First-principles data

formula, symmetry, system, method, remark, result, experiment
cadmium diphosphide (CdP₂), "Pna2₁, no. 33", -, DFT-HSE06, -, HSE06 hole complexity factor 2.2; smallest eigenvalue of the HSE06 hole effective mass tensor 0.49 m0; largest principal hole effective mass (HSE06) 1.32 m0; smallest HSE06-calculated vertical energy distance from the hole band to the next band near the VB edge 0.08 eV; assured Nv*K* for holes (HSE06) 2.2; assured valence-band density of states effective mass at the HSE06 level 1.04 m0, -
Mg3TiNi2, Fd-3m, (111) surface, DFT-r2SCAN, "on (111), next to Ti", r²SCAN barrier height ΔE‡ for dissociating adsorbed CH₄ 0.57 eV; activation barrier Ea for dissociative adsorption of CH₄(g) calculated with the r2SCAN functional 0.357 eV; ETS for CH₄ dissociation in r2SCAN 0.36 eV, -
Sr₂₄ZrGe₇O₄₀, "Imm2, no. 44", -, r2SCANh, -, computed bandgap energy 4.28 eV, -
Pb2GeO4, P42/mbc, (100) surface, r2SCAN+rVV10, -, surface energy σ 0.54 J/m^2, -
thallium tellurite (Tl₂TeO₃), "P2₁/c, no. 14", -, DFT-HSE06, -, computed bandgap energy 3.10 eV, -
Tl2SrO4, Pnma, -, DFT-HSE06, -, computed bandgap energy 1.19 eV, -
scandium zirconium antimonide ScZr₃Sb₂, "P4/nmm, no. 129", -, DFT-r2SCAN, -, specific surface energy of the easiest face in its most favourable termination 0.87 J/m^2; work function Φ for the most stable facet and termination 2.76 eV, -
GaAl2N3, Cm, -, r2SCAN+rVV10, -, computed minimum direct band gap 3.88 eV, "GaAl2N3 (alloy, P63mc): band gap = 4.87 eV (film, optical transmittance and reflectance)"
Ag2CdZn3Ga2S8, P1, -, DFT-r2SCAN, -, net magnetic moment μ 0.00 μB per atom, -
LaPdTl intermetallic, "P6̄2m, no. 189", -, DFT-r2SCAN, -, volume per atom 24.6 Å3/atom, volume = 24.02 Å³/atom (diffraction)
barium samarium indium selenide Ba₂SmInSe₅, "Cmc2₁, no. 36", (0 1 0) surface, r2SCAN+rVV10, 4f levels left out, electron affinity (semilocal DFT) 4.54 eV; ionisation energy I at the semilocal level 6.06 eV, -
Fe5Ni4, I4/mmm, -, DFT-r2SCAN, -, area-weighted mean surface energy from the Wulff construction 2.462 J/m^2; dominant facet family's share of the equilibrium crystal shape (ECS) area 44 %; equilibrium morphology flatness 1; elongation of the Wulff shape 1.02; equilibrium morphology sphericity 0.95; formation energy ΔEf for a 5 nm crystallite 0.131 eV/atom, -
barium metatantalate (BaTa₂O₆), "Pmc2₁, no. 26", -, DFT-HSE06, -, computed bandgap energy 4.17 eV, BaTa2O6 (orthorhombic): band gap = 4.1 eV
MgAl₂GeN₄, "Pmn2₁, no. 31", -, "an optimally tuned hybrid (PBE-based, with a spin-orbit correction)", -, excess of the minimum direct energy gap over Eg as predicted by the optimally tuned hybrid 0.00 eV, -
CdAl4Sb4S, R3m, -, "the study of doping limits (r2SCAN+rVV10, against HSE06's band edges)", -, "n-type Fermi-level pinning position below the conduction band edge 0.56 eV; VBM-referenced Fermi energy at the hole-doping limit 0.04 eV; min(n-type doping limit below CBM, p-type doping limit above VBM) 0.04 eV", -
SrNiIn₄ intermetallic, "Cmcm, no. 63", -, DFT-r2SCAN, -, net magnetic moment μ 0.00 μB per atom, -
Mg₂Ir intermetallic, "I4/mmm, no. 139", -, DFT-r2SCAN, -, ΔHf -0.35 eV/atom, -
actinium nickel germanide AcNi₂Ge, "Pnma, no. 62", -, DFT-r2SCAN, -, incompressibility 100 GPa, -
lutetium magnesium telluride Lu₂MgTe₄, "P2/m, no. 10", -, r2SCAN+rVV10, -, volume per atom 30.6 Å3/atom, -
ZrTi3C2, P-3m1, -, DFT-r2SCAN, -, shear modulus G 52 GPa; E-modulus 138 GPa, -
PtSi₃P₂, "P1, no. 1", -, DFT-r2SCAN, -, ΔHf -0.46 eV/atom, -
γ-Nb₄N₃, -, -, DFT-PBEsol, -, volume per atom 11.7 Å3/atom, -
Cs₁₆Ag₇SrNd₈Br₄₈, "Fm3̄m, no. 225", -, HSEsol, 4f moments left out, net magnetic moment μ 0.00 μB per atom, -
sylvanite AgAuTe₄(0 1 0) slab, -, slab: large, DFT-r2SCAN, -, ΔE_OH* (r2SCAN) 1.18 eV; ΔE_OOH* (r2SCAN) 4.57 eV; r²SCAN relative adsorption energy ΔΔE_ads(OH − OOH) -3.398 eV, -